Task: estimate the HSE result for a neutral Te-on-Hg antisite in HgZn4S2Te3 in R3m (40-atom cell).
Answer: computed widest band gap in the vicinity of the Fermi level 0.592 eV, computed HOMO-LUMO gap 0.592 eV, total spin moment per cell 2 Bohr magnetons and max. atomic spin moment ms 0.578 Bohr magnetons

Task: estimate the GGA-PBEsol result for a neutral Pd vacancy in a sheet of PdGeSe4 (36-atom cell).
Answer: computed widest band gap in the vicinity of the Fermi level 0.322 eV and computed HOMO-LUMO gap 0.000 eV

Q: What does HSE give for La at the Lu position (La_{Lu}) in pyrochlore lutetium stannate (1 in 8)?
A: The computed widest band gap in the vicinity of the Fermi level is 4.413 eV and the computed HOMO-LUMO gap is 4.413 eV.

Q: What does HSE give for orthorhombic ordered In0.5Ga0.125Al0.375Sb in Fmm2?
A: The computed widest band gap in the vicinity of the Fermi level is 0.932 eV and the computed HOMO-LUMO gap is 0.932 eV.

Task: estimate the DFT-LDA result for Mg substituting for In in InGa2AlAs4 in P-42m (1 in 4).
Answer: computed widest band gap in the vicinity of the Fermi level 0.400 eV and computed HOMO-LUMO gap 0.000 eV

Q: What does HSE give for Bi at the Zr position (Bi_{Zr}) in tetragonal ordered BaZr0.5Ti0.5O3 in P4mm (1 in 4) (remark: doubtful: a hybrid seldom loses a moment, so this one has probably kept a false state from its start)?
A: The computed widest band gap in the vicinity of the Fermi level is 2.053 eV, the computed HOMO-LUMO gap is 0.000 eV, the total spin moment per cell is 0.000 Bohr magnetons and the max. atomic spin moment ms is 0.000 Bohr magnetons.
When undoped BaZr0.5Ti0.5O3 (alloy, Pm-3m) is measured, the band gap is 3.3 eV (diffuse reflectance).

Q: What does LC-ωPBE give for neutral Li in an interstitial position (Li_{i}) in trigonal TlGeVCl6 in P312 (27-atom cell) (remark: doubtful: the run may have ended in a false, metastable or unconverged electronic or spin state)?
A: The computed widest band gap in the vicinity of the Fermi level is 3.215 eV, the computed HOMO-LUMO gap is 0.000 eV and the max. atomic spin moment ms is 2.138 Bohr magnetons.

Task: estimate the HISS+SOC result for Te at the Se position (Te_{Se}) (site 2 of 3) in triclinic Pb7S4Se3 in P1 (1 in 6).
Answer: computed widest band gap in the vicinity of the Fermi level 0.235 eV and computed HOMO-LUMO gap 0.235 eV

Q: What does GGA-PBEsol give for Ga at the Si position (Ga_{Si}) in orthorhombic ordered ZnSn0.5Si0.5N2 in Pmn21 (1 in 4)?
A: The computed widest band gap in the vicinity of the Fermi level is 1.129 eV and the computed HOMO-LUMO gap is 0.000 eV.

Task: estimate the DFT-LDA result for P at the Al position (P_{Al}) (site 1 of 2) in monoclinic calcium monoaluminate in P21/m (1 in 8).
Answer: computed widest band gap in the vicinity of the Fermi level 2.800 eV and computed HOMO-LUMO gap 2.800 eV

Q: What does HSE give for O at the N position (O_{N}) (site 7 of 7) in rhombohedral Ga3AlB3N7 in R3m (14.3% O) (remark: doubtful)?
A: The computed widest band gap in the vicinity of the Fermi level is 0.655 eV.

Task: estimate the DSH result for monoclinic cesium lead zinc sulfide Cs2PbZn2S4 in C2/m.
Answer: computed widest band gap in the vicinity of the Fermi level 2.851 eV and computed HOMO-LUMO gap 2.851 eV